## HgCuSCl in Pmma
r2SCAN+D3 results
formation enthalpy: -0.49 eV atom⁻¹

## rhombohedral BiBa2SbO6
PBE results
crystal density: 7.21 g/cc
energy relative to the most stable decomposition products: -28 meV/atom
cohesive energy (E_coh): 4.78 eV atom⁻¹

## Mn2PrSi2 in I4/mmm
r2SCAN results
formation enthalpy: -0.61 eV atom⁻¹

## Hf2CaSrO6 in Pmn2_1
r2SCAN results
crystal density: 7.31 g/cc
energy relative to the most stable decomposition products: 9 meV/atom
cohesive energy (E_coh): 7.01 eV atom⁻¹

## orthorhombic barium metagermanate
r2SCAN results
crystal density: 5.02 g/cc
energy relative to the most stable decomposition products: 15 meV/atom
cohesive energy (E_coh): 5.37 eV atom⁻¹
experiment: BaGeO3 (hexagonal): density 4.73 g/cm³

## Co3Se2 in P4_2/nnm
r2SCAN results
highest magnetic moment on any atom: 1.70 μB
spontaneous magnetization: 0.00 T
absolute value of the spin polarization at E_F: 0.0 %
magnetic energy difference ΔE = E_other − E_FM (lowest-energy other order): -79 meV per magnetic atom

## MgFe2O3 in C2
r2SCAN+U results
formation enthalpy: -1.96 eV atom⁻¹

## ThSiO4 (thorium orthosilicate) in I4_1/amd
r2SCAN results
crystal density: 6.65 g/cc
energy relative to the most stable decomposition products: -19 meV/atom
cohesive energy (E_coh): 7.29 eV atom⁻¹
experiment: density 6.668 g/cm³ (thorite, X-ray)

## ThIrIn in Pnma
r2SCAN results
magnetic moment per atom: 0.00 μB per atom

## AlOCl (aluminum oxide chloride) in Pmmn
HSE06 results
formation enthalpy: -2.49 eV atom⁻¹
experiment: formation enthalpy -794.8 kJ/mol (powder, 298 K, solution calorimetry)

## LuAl3Se6 in P-31m
r2SCAN+rVV10 results
formation enthalpy: -1.23 eV atom⁻¹

## ReO in Pm-3m
PBE results
atomic volume: 11.5 A^3/atom

## AlGe2TaO6 in R3
r2SCAN results
crystal density: 5.12 g/cc
energy relative to the most stable decomposition products: 136 meV/atom
cohesive energy (E_coh): 5.97 eV atom⁻¹

## VMnSr2O6 in I4/mmm
r2SCAN results
formation enthalpy: -2.81 eV atom⁻¹

## CoMnRbAs2 in P4/mmm
r2SCAN results
highest magnetic moment on any atom: 3.64 μB
spontaneous magnetization: 0.00 T
absolute value of the spin polarization at E_F: 0.0 %
magnetic energy difference ΔE = E_other − E_FM (lowest-energy other order): -317.6 meV per magnetic atom

## CuMgO2H2F2 in Fdd2
r2SCAN+rVV10 results
calculated VBM–CBM gap: 0.89 eV

## ZrFeCl6 in C2/c
r2SCAN+U results
remark: the magnetic order is undecided
highest magnetic moment on any atom: 3.62 μB
spontaneous magnetization: 0.22 T
magnetic energy difference ΔE = E_other − E_FM (lowest-energy other order): 0.0 meV per magnetic atom

## Mg5Mn2O7 in I4/mmm
r2SCANh results
r2SCANh band gap: 3.38 eV
minimum direct gap minus fundamental gap from r2SCANh: 0.45 eV

## BaK2S2 in P-3m1
r2SCAN results
calculated VBM–CBM gap: 3.16 eV

## Cr2CsNSe2 in Pmm2
PBE results
atomic volume: 20.9 A^3/atom

## α-lithium metaborate
PBEsol, quasi-harmonic to first order results
average linear thermal expansion coefficient at 300 K (PBEsol): 17.7 ppm/K
thermodynamic Gruneisen parameter γ_th from PBEsol at T = 300 K: 0.60
α_V B_T (300 K, PBEsol): 1.55 MPa/K

## ThOs2O6 in P21/m
r2SCAN results
magnetic moment per atom: 0.00 μB per atom

## KTlI2 in R-3m
HSE06 results
formation enthalpy: -1.19 eV atom⁻¹

## monoclinic lithium hexachloroindate
HSE06 results
calculated E_g (direct): 4.90 eV